First-principles data

- LuScAl$_{4}$S$_{8}$ (C2/m, monoclinic): DFT (PBEsol) average volume per atom 19.3 Å³/atom
- LuO$_{2}$ (P$\bar{1}$, triclinic): DFT (PBEsol) average volume per atom 12.4 Å³/atom
- CuAgHgSnSe2Te2 (C2): PET-OMat-S (machine-learned potential) average volume per atom 30.1 Å³/atom
- AlSnTe$_{3}$ (P$\bar{3}$1m, trigonal), +1% (0001) biaxial strain: r2SCAN+rVV10 average volume per atom 32.7 Å³/atom
- Al$_{2}$Tl$_{2}$SSe$_{3}$ (P3m1, trigonal), -1% (0001) biaxial strain: r2SCAN meta-GGA average volume per atom 22.8 Å³/atom
- gamma''-NbNi3 (I4/mmm), +1% uniaxial strain along [110]: PET-OMat-S (machine-learned potential) average volume per atom 12.4 Å³/atom; vs experiment: unstrained NbNi3 (I4/mmm): volume = 12.14 Å³/atom (diffraction)
- CaCd2Zn2Se5 (R3m): PET-OMAD-S (machine-learned potential) average volume per atom 26.8 Å³/atom
- B1 indium phosphide, -1.5% axial strain in the [111] direction: r2SCAN-L average volume per atom 20.8 Å³/atom; vs experiment: unstrained InP (F-43m): volume = 25.03 Å³/atom (diffraction)